Computed values

r²SCAN+rVV10 gives Co3Ir2Si5 (P4/mmm) a formation energy of -0.32 eV/atom. r²SCAN+rVV10 gives PbPt$_{10}$Si (Pmmm) a formation energy of -0.12 eV/atom. SOGGA11 predicts that CuCo$_3$TiTa (R3m) has a formation energy of -0.14 eV/atom. TM predicts that PbCuOS (P4/nmm) (remark: doubtful: it includes the strain energy of another functional's geometry) has a formation energy of -0.39 eV/atom. r2SCAN meta-GGA gives OsRbCsCl$_4$Br$_2$ (I-4m2) a formation energy of -1.39 eV/atom. r2SCAN meta-GGA predicts that AlBNP (P3m1) has a formation energy of -0.62 eV/atom. r2SCAN meta-GGA gives Al$_2$MnGe (P6$_3$/mmc) a formation energy of -0.05 eV/atom. Experimentally, AlFe0.5Ni0.5 (alloy, Pm-3m) has a formation enthalpy of -89 kJ/mol (high-temperature direct synthesis calorimetry). HSE06 hybrid DFT predicts that Al$_2$NiFe (P4/mmm) (remark: doubtful: the reference from which the result counts may be unsound) has a formation energy of -0.32 eV/atom. TM predicts that Al$_6$Ir$_5$ (Immm) has a formation energy of -0.85 eV/atom. DFT (PBEsol) predicts that ReCoAs$_2$ (P6$_3$/mmc) has a formation energy of -0.04 eV/atom. MS1 gives Ga$_7$PAs$_2$Sb$_4$ (R3m) (remark: doubtful: it includes the strain energy of another functional's geometry) a formation energy of -0.19 eV/atom. r²SCAN+D3(BJ) gives VWS4 (C2/m) a formation energy of -1.02 eV/atom. DFT-LDA predicts that Cu2ZnBr2I2 (P1) (remark: doubtful: it includes the strain energy of another functional's geometry) has a formation energy of -0.66 eV/atom. r2SCAN meta-GGA gives Hg5CdS3Se3 (P3m1) a formation energy of -0.30 eV/atom. r2SCAN meta-GGA gives CdAgCuSiSe$_2$Te$_2$ (Ama2) a formation energy of -0.32 eV/atom. SCAN gives Al$_2$Co$_2$Si (P-3m1) (remark: doubtful: it includes the strain energy of another functional's geometry) a formation energy of -0.54 eV/atom. DFT-LDA predicts that BiInTi$_6$ (Pm-3) (remark: doubtful: it includes the strain energy of another functional's geometry) has a formation energy of -0.19 eV/atom. HSE06 hybrid DFT predicts that Zn$_2$CdPbSe$_4$ (P3m1) has a formation energy of -0.67 eV/atom. PET-MAD-S 1.6 (machine-learned potential) predicts that Ti2TaIr (P42/mmc) has a formation energy of -0.58 eV/atom. PET-MAD-S 1.6 (machine-learned potential) predicts that Cs$_2$SiCl$_5$Br (I4mm) has a formation energy of -1.76 eV/atom. r2SCAN meta-GGA predicts that InPtHf (P-62m) (remark: doubtful: it includes the strain energy of another functional's geometry) has a formation energy of -0.85 eV/atom. PET-OMat-S (machine-learned potential) gives GeSn$_2$ (P-3m1) a formation energy of 0.06 eV/atom. TM gives SnIn$_2$S$_5$ (P1) (remark: doubtful: it includes the strain energy of another functional's geometry) a formation energy of -0.45 eV/atom. HSE06 hybrid DFT predicts that MgSe$_2$ (C2/c) (remark: doubtful: it includes the strain energy of another functional's geometry) has a formation energy of -0.84 eV/atom. r2SCAN meta-GGA gives SnCd$_5$S$_5$Se (Cm) a formation energy of -0.68 eV/atom. PET-OMAD-S (machine-learned potential) predicts that AgAu$_8$Si$_2$ (C2/m) has a formation energy of 0.00 eV/atom. DFT (PBEsol) predicts that Al$_3$InAs$_2$Sb$_2$ (P3m1) has a formation energy of -0.18 eV/atom. r2SCAN meta-GGA gives Sn$_2$Cd$_2$Sr$_3$ (Immm) (remark: doubtful: it includes the strain energy of another functional's geometry) a formation energy of -0.59 eV/atom. rev-vdW-DF2 predicts that Sn$_4$Si$_3$ (R3m) (remark: doubtful: it includes the strain energy of another functional's geometry) has a formation energy of 0.17 eV/atom. PET-OMat-S (machine-learned potential) predicts that Fe2CoPd (I4/mmm) has a formation energy of 0.03 eV/atom. DFT (PBEsol) gives Co$_5$Ru$_3$ (Pmm2) a formation energy of 0.10 eV/atom. DFT (PBEsol) gives Mn2Fe2Co3 (R3m) a formation energy of 0.05 eV/atom.